## WPt2 [Immm], under 12 GPa pressure
DFT-HSE06 results
theoretical VBM–CBM gap: 0.0 eV

## CuCd2InSe4 [Cm]
HISS results
theoretical VBM–CBM gap: 1.2 eV
lab value: CuCd2InSe4 (alloy, F-43m): band gap 1.05 eV

## ScZrGe [P4/nmm]
r2SCAN+D3(BJ)-ATM results
theoretical VBM–CBM gap: 0.0 eV

## MgCoGa [I4mm], using the MgRuGa cell parameters
DFT-HSE06 results
theoretical VBM–CBM gap: 0.0 eV

## Ga3AlPAs3 [R3m], +2.4% (11-20) biaxial strain
DD-r2SCANH results
theoretical VBM–CBM gap: 1.4 eV

## Ca3AlN3 [P4/mmm]
DFT-r2SCAN results
theoretical VBM–CBM gap: 0.0 eV

## MgGeN2 [R3m], +3% (10-10) biaxial strain
N12-SX results
theoretical VBM–CBM gap: 1.4 eV
lab value: MgGeN2 (Pna21): band gap 4.28 eV (film, optical transmittance)

## chalcopyrite CdSiP2
GLLB-SC results
theoretical VBM–CBM gap: 2.4 eV
lab value: band gap 2.2 eV (chalcopyrite, 0 K)

## ZrSnSSe3 [P3m1], under 0.5 GPa pressure
r2SCAN+D3(BJ)-ATM results
theoretical VBM–CBM gap: 0.8 eV

## MgTiRuIr [F-43m], -1% (111) biaxial strain
r2SCAN+rVV10 results
theoretical VBM–CBM gap: 0.0 eV

## In2Si2O7 [C2/m], +2% uniaxial deformation along [001]
DD-PBE0 results
remark: doubtful: the step to a band edge, which was taken from another method's bands, may not hold here
theoretical VBM–CBM gap: 6.2 eV

## MoV2S6 [R-3], on the lattice of MoSn2S6
HISS results
theoretical VBM–CBM gap: 0.0 eV

## AgCuZnTiSe4 [I-4]
HSE12 results
theoretical VBM–CBM gap: 2.0 eV

## LaZnAl [Imm2], -1% (001) biaxial strain
DFT-r2SCAN results
theoretical VBM–CBM gap: 0.0 eV

## FeSi2 [P4/mmm], -2.4% biaxial strain in the (001) plane
DFT (LDA) results
theoretical VBM–CBM gap: 0.0 eV
lab value: unstrained FeSi2 (β, Cmce): band gap 0.85 eV (direct)

## RbPbTlBr6 [P312], +0.75% biaxial strain in the (11-20) plane
GW (G0W0@r2SCAN) results
theoretical VBM–CBM gap: 3.4 eV

## SrCa2As2 [P-3m1], +1.2% (0001) biaxial strain
mBEEF results
theoretical VBM–CBM gap: 2.1 eV

## Cd2Hg2S3Se [Pmm2]
DD-RSH-CAM results
theoretical VBM–CBM gap: 1.2 eV

## CaH4Se2Br2 [C2/m]
DFT-HSE06 results
theoretical VBM–CBM gap: 4.4 eV

## CuSeO3 [P-1], at 4 GPa
HSE06+D3(BJ) results
remark: not the ground state
theoretical VBM–CBM gap: 3.0 eV
lab value: CuSeO3 (phase not stated) at ambient pressure: band gap 3.9 eV

## BeZn3Te4 [I-42m]
MN15 results
theoretical VBM–CBM gap: 3.7 eV

## PdTeI2 [P2_1/m]
DFT-PBEsol results
theoretical VBM–CBM gap: 0.0 eV

## InGa2Al [P4/mmm]
DFT-HSE06 results
remark: doubtful: it relaxed to a cell whose proportions differ from the given one's by over 8%
theoretical VBM–CBM gap: 0.0 eV

## Ti2CuAl3 [R-3m], +0.75% (11-20) biaxial strain
r2SCAN+D3(BJ) results
theoretical VBM–CBM gap: 0.0 eV

## MgRuRhSi [F-43m]
PBEsol+DMFT results
theoretical VBM–CBM gap: 0.0 eV

## Hf2NbC3 [C2/m]
HISS results
theoretical VBM–CBM gap: 0.0 eV

## Li2HgSnTeSe3 [Cm]
HISS results
theoretical VBM–CBM gap: 1.8 eV

## Ba3Sr [Cmmm]
HISS results
theoretical VBM–CBM gap: 0.0 eV

## YSc2InN4 [Pmmm]
DFT-r2SCAN results
theoretical VBM–CBM gap: 1.1 eV

## Zr2AuZn [Cmmm]
HSE03 results
theoretical VBM–CBM gap: 0.0 eV

## CdIrZn2 [I-4m2]
DFT-HSE06 results
theoretical VBM–CBM gap: 0.0 eV

## Co5PtNi2 [I4/mmm]
DFT (LDA) results
theoretical VBM–CBM gap: 0.0 eV